Calculated properties

Crystal	Symmetry	Case	Method	Remark	Result	measured
trigonal Cd2SSe	P3m1, trigonal	-	GGA-PBEsol	-	atomic volume 26.5 Å^3/atom	-
cubic TiO2	Fm-3m, cubic	constrained to the HfO2 lattice	GGA-PBEsol	-	average nearest-neighbor distance ⟨dNN⟩ 2.174 angstrom; mean Ti-site bond distance (CN = 8) 2.174 angstrom	-
In4TeSSe2	-	ultrathin sheet	MACE-MPA-0 (machine-learned potential)	without LO-TO splitting	highest optical phonon frequency at Γ 245 1/cm	-
rhombohedral LaBiAl2O6	R32, rhombohedral	-	HSE06@PBE	-	theoretical band gap 3.95 eV	-
TiMo2PtS8	P3m1	-	PBE+D3(BJ)	-	crystallographic density Dx 5.405 g/cm3; average nearest-neighbor distance ⟨dNN⟩ 2.409 angstrom; lattice parameter along the a axis 3.229 angstrom; unit-cell edge length c 23.52 angstrom; mean Pt-site bond distance (CN = 6) 2.425 angstrom	-
rhombohedral InTe	R3m, rhombohedral	-	PBE+D3(BJ)	without LO-TO splitting	highest optical phonon frequency at Γ 201 1/cm	-
tetragonal GaInN2	P4/mmm, tetragonal	-	PET-MAD-S 1.6 (machine-learned potential)	-	single-crystal elastic constant C44 162.8 GPa; Poisson's ratio (Voigt–Reuss–Hill average) 0.261; longitudinal sound velocity vl (polycrystalline) 6.895 km/s; vt (polycrystal) 3.920 km/s; Debye temperature derived from elastic moduli 581.9 K	-
CdI2	-	ultrathin sheet, biaxial in-plane strain ε = +1.5%	GGA-PBEsol	-	energy difference ΔE with respect to the unstrained lattice 2.534 meV/atom; mean in-plane 2D stress (positive = tensile) 0.510 N/m	-
BeCo	Pm-3m	-	revTPSS	-	near-Fermi-level density of states (DOS, window half-width ≈ 0.2 eV) 0.888 states/eV per atom; avg. Fermi velocity vF 3.676 10⁵ m/s; spin polarization P close to the Fermi level -55.87 %; maximum site-projected spin moment 0.388 Bohr magnetons	-
orthorhombic SnTeO4	Cmmm, orthorhombic	-	MACE-MPA-0+D3(BJ) (machine-learned potential)	without LO-TO splitting	highest optical phonon frequency at Γ 606 1/cm	-
monoclinic Se	C2/m, monoclinic	-	GGA-PBEsol	-	atomic volume 21.9 Å^3/atom	Se (P21/c): volume = 30.13 Å³/atom (diffraction)
tetragonal RhCuAl2	P4/mmm, tetragonal	-	SevenNet-0 (machine-learned potential)	doubtful: it relaxed to a cell whose proportions differ from the given one's by over 8%	ΔEf -0.68 eV atom⁻¹	-
orthorhombic Pd2InSb	Pmn21, orthorhombic	-	r²SCAN	-	atomic volume 19.6 Å^3/atom	-
orthorhombic GeSi4C	Imm2, orthorhombic	+1% [001] uniaxial strain	DFT-LDA	-	atomic volume 16.8 Å^3/atom	-
tetragonal SrTiO3	-	-3.6% (001) biaxial strain	GGA-PBE	doubtful	directionally averaged hole effective mass (harmonic mean) 4.512 m_0	-
monoclinic CoNiW2O8	C2/m, monoclinic	-	PBE+U	-	net magnetic moment μ 0.42 μ_B/atom	-
NbFe6Ge6	P6/mmm	spins alternating (0001) planes	GGA-PBE	-	lattice parameter along the a axis 5.033 angstrom; unit-cell edge length c 8.074 angstrom; crystallographic density Dx 8.096 g/cm3; average nearest-neighbor distance ⟨dNN⟩ 2.521 angstrom	NbFe6Ge6 (P6/mmm): a = 5.01, c = 8.013 Å (powder, neutron diffraction)
InGa3O6	Cm	+1.5% biaxial strain in the (010) plane	GGA-PBE	-	lattice parameter along the a axis 13.00 angstrom; b 3.150 angstrom; unit-cell edge length c 6.100 angstrom; crystallographic density Dx 5.728 g/cm3; average nearest-neighbor distance ⟨dNN⟩ 1.919 angstrom; shortest Ga nearest-neighbour distance 1.855 angstrom	-
tetragonal SnSiO4	P-421m, tetragonal	-	MACE-MPA-0 (machine-learned potential)	-	ΔEf -2.20 eV atom⁻¹	-
β-Ge3N4	P63/m, hexagonal	+2% (0001) biaxial strain	GGA-PBE	-	lattice parameter along the a axis 8.320 angstrom; unit-cell edge length c 3.098 angstrom; crystallographic density Dx 4.899 g/cm3; average nearest-neighbor distance ⟨dNN⟩ 1.874 angstrom; shortest Ge nearest-neighbour distance 1.872 angstrom; longest Ge bond length in the first coordination shell 1.897 angstrom	unstrained Ge3N4 (phase not stated): density = 5.25 g/cm³ (300 K); unstrained Ge3N4 (β, P63/m): a = 8.028, c = 3.077 Å
WS2	-	ultrathin sheet, biaxial in-plane strain ε = -1.5%	GGA-PBE	-	electron affinity (EA) 3.50 eV	-
Y2Sc2AlN5	R-3m	-	MACE-MPA-0+D3(BJ) (machine-learned potential)	-	G_Hill 130.0 GPa; VRH-averaged elastic modulus E 317.2 GPa; single-crystal elastic constant C11 355.7 GPa; single-crystal elastic constant C12 111.0 GPa; single-crystal elastic constant C13 88.10 GPa; single-crystal elastic constant C33 416.7 GPa	-
hcp Ni	-	FM	GGA-PBE	-	atomic volume 10.8 Å^3/atom	Ni (Fm-3m): volume = 10.94 Å³/atom (diffraction)
MnFeCo3Ni3	Pmm2	on the lattice of MnFePd3Ni3	GGA-PBEsol	-	theoretical band gap 0.00 eV	-
GeTe	-	ultrathin sheet	GGA-PBE	-	in-plane ⟨Y2D⟩ 33.21 N/m	-
Ga2NAs	P3m1	+2% uniaxial strain along [11-20]	GGA-PBE	-	near-Fermi-level density of states (DOS, window half-width ≈ 0.2 eV) 0.138 states/eV per atom; energy difference ΔE with respect to the unstrained lattice 2.300 meV/atom; tension-positive uniaxial stress 1.999 GPa	-
trigonal HfZrSiO6	P3m1, trigonal	-	GGA-PBEsol	-	crystallographic density Dx 7.415 g/cm3; average nearest-neighbor distance ⟨dNN⟩ 1.994 angstrom; lattice parameter along the a axis 3.541 angstrom; unit-cell edge length c 8.120 angstrom; mean Si-site bond distance (CN = 8) 2.016 angstrom	-
D019 Ti3Sn	P63/mmc, hexagonal	at p = 12 GPa	GGA-PBEsol	-	volume change -7.753 %	-
orthorhombic HfSn3O8	Pmmm, orthorhombic	-	HSE06@PBE	-	theoretical band gap 2.37 eV	-
PbCl2-type BaBr2	-	-	GGA-PBEsol	doubtful	directionally averaged hole effective mass (harmonic mean) 0.867 m_0	-
hexagonal GeSiO4	P63, hexagonal	-3% (0001) biaxial strain	GGA-PBE	-	atomic volume 16.2 Å^3/atom	-
PtPdNi2Ge4	Pm	-1% uniaxial strain along [001]	MACE-MPA-0 (machine-learned potential)	-	energy difference ΔE with respect to the unstrained lattice 0.414 meV/atom; tension-positive uniaxial stress -0.868 GPa	-